Calculated properties

orthorhombic OsB2, +2% biaxial strain parallel to (001), zero out-of-plane strain / r²SCAN / mean NN distance: 1.970 angstrom / smallest first-neighbour distance of osmium: 2.174 angstrom / distance from osmium to the furthest atom in its first coordination sphere: 2.311 angstrom
Lu2TiO5 (C2/c) / HSE / calculated electronic band gap: 4.73 eV
Rb2N2F (C2/m) / PET-MAD-S 1.6 (machine-learned potential) / mean atomic volume: 21.5 Å^3/atom
K2LiScI6 (I4/m) / r²SCAN / hole conductivity effective mass (directional harmonic mean): 1.432 m_e / frequency of the highest optical mode at Γ in the computed cell: 225.7 1/cm
Al2P (P-3m1) / LDA / calculated electronic band gap: 0.00 eV
Cs2ZnSn (Cmcm) / GGA-PBEsol (remark: doubtful) / mean clamped-ion dielectric constant: 10.65 / n_avg (long-wavelength limit, mean over directions): 3.264
Cu3AsS4 (P-43m), under uniaxial strain of +2% in the [110] direction / r²SCAN / N(E) within ~0.2 eV of E_F: 0.289 states/eV per atom / strain energy E_s: 1.970 meV atom⁻¹ / uniaxial stress (tension positive): 1.663 GPa
Cd4HgSSeTe3 (Cm) / Stillinger-Weber (force field) / S-wave velocity of the polycrystalline material: 1.930 km/s / elastic Debye temperature θ_D: 204.9 K
Ir2Au5 (C2/m) / r²SCAN / N(E) within ~0.2 eV of E_F: 0.822 states/eV per atom
In4BP4Sb (R3m), at 3 GPa / HSE / calculated electronic band gap: 0.00 eV
TeSeO6 (R-3) / DD-RSH-CAM / calculated electronic band gap: 3.54 eV
MgLiCuSnS4 (I-4), +3% biaxial strain in the (001) plane / rev-vdW-DF2 / calculated direct band gap: 0.533 eV
Al6N4PAs (P3m1), using the Ga6N4PAs cell parameters / r²SCAN / calculated electronic band gap: 0.00 eV
Pd4Se (P-421c) / HSE / calculated electronic band gap: 0.00 eV; vs measured: band gap = 0 eV (a metal, no gap)
ScWO4 (Cmmm), using the DyWO4 cell parameters / GGA-PBEsol (remark: doubtful) / N(E) within ~0.2 eV of E_F: 0.645 states/eV per atom
BaBeGeO4 (Cm) / r2SCAN+D3(BJ)-ATM / mean clamped-ion dielectric constant: 2.999 / n_avg (long-wavelength limit, mean over directions): 1.732
1T-PtS2 (P-3m1), -1.5% isotropic strain within the (10-10) plane / GFN1-xTB (tight binding) / mean atomic volume: 16.6 Å^3/atom; vs measured: unstrained PtS2 (P-3m1): volume = 18.26 Å³/atom (diffraction)
CdGaSbS (R3m), -2.4% biaxial strain in the (11-20) plane, other dimensions held / GGA-PBEsol / strain energy E_s: 15.70 meV atom⁻¹ / direction-averaged in-plane stress σ_ip (positive for tension): -3.539 GPa
KAg2PSe4 (I-42m) / PBEsol+D3(BJ) / formation energy: -0.30 eV atom⁻¹
TaMo4 (I4/m), +3.6% biaxial strain parallel to (001), zero out-of-plane strain / GGA-PBEsol / wavenumber of the lowest-lying optical phonon at the Brillouin zone centre (negative if imaginary): 137.1 1/cm
YCu4Ga2 (I4/mmm) / LDA / N(E) within ~0.2 eV of E_F: 0.342 states/eV per atom
RbAlO2 (I-42d) / N12 / hole conductivity effective mass (directional harmonic mean): 1.928 m_e
In3GaAl2N6 (P3m1), +2.4% isotropic strain within the (0001) plane / GGA-PBEsol / mean atomic volume: 13.5 Å^3/atom
SrMgGa4 (P6/mmm) / PBEsol+D3 / formation energy: -0.38 eV atom⁻¹